Calculated properties

Cs₃In₂I₅ in C2/m
functional: hybrid DFT (HSE06)
calculated Eg: 2.86 eV

Mg₂CdZnSe₂S₂ in C2
functional: DD-r2SCANH
calculated Eg: 3.71 eV

In₃AlSb₂Te₆ in C2/m
functional: hybrid DFT (HSE06)
cell volume per atom: 31.3 Å³ per atom

MgAl2SnO6 in R3, +1.5% biaxial strain in the (0001) plane
functional: hybrid DFT (HSE06)
calculated Eg: 4.91 eV

Cd₂NF in I4₁/amd
functional: PET-MAD-S 1.6 (machine-learned potential)
E_f: -0.69 eV atom⁻¹

NaMg₂InS₄ in I-42m
functional: DFT (PBEsol)
elastic modulus C44: 22.08 GPa
highest Γ-point phonon frequency of the simulation cell: 334.2 1/cm
Poisson's ratio (Hill): 0.372
vL (polycrystal): 4.904 km/s
transverse sound velocity vt of the polycrystalline aggregate: 2.212 km/s
Debye characteristic temperature from elastic data: 256.2 K

NiAs-type SnCu in P6₃/mmc, ε_biax = +1.2% in the (10-10) plane
functional: HSE03
cell volume per atom: 19.2 Å³ per atom
measured: unstrained SnCu (P63/mmc): volume 19.33 Å³/atom (diffraction)

Mg₂HgZn₂Te₅ in R3m
functional: DFT (PBEsol)
remark: doubtful
mean clamped-ion dielectric constant: 8.645
orientationally averaged refractive index in the long-wavelength limit: 2.940

CsRhS₂ in R-3m
functional: DFT (PBEsol)
compression modulus: 72 GPa

TaRhCoZn in I-4m2, at 20 gigapascals
functional: DFT (PBEsol)
electronic DOS in a window of about ±0.2 eV centered on the Fermi energy: 0.349 states/eV per atom
⟨vF⟩: 5.506 10⁵ m/s

CsKHgSe₂ in I-4m2
functional: MS1
electron effective mass: 0.16 m_e

Ce2N2Te in P-3m1
functional: DFT (PBEsol)
elastic modulus C13: 62.70 GPa
elastic modulus C33: 167.5 GPa
elastic modulus C44: 65.17 GPa
Poisson's ratio (Hill): 0.284
vL (polycrystal): 4.826 km/s
transverse sound velocity vt of the polycrystalline aggregate: 2.648 km/s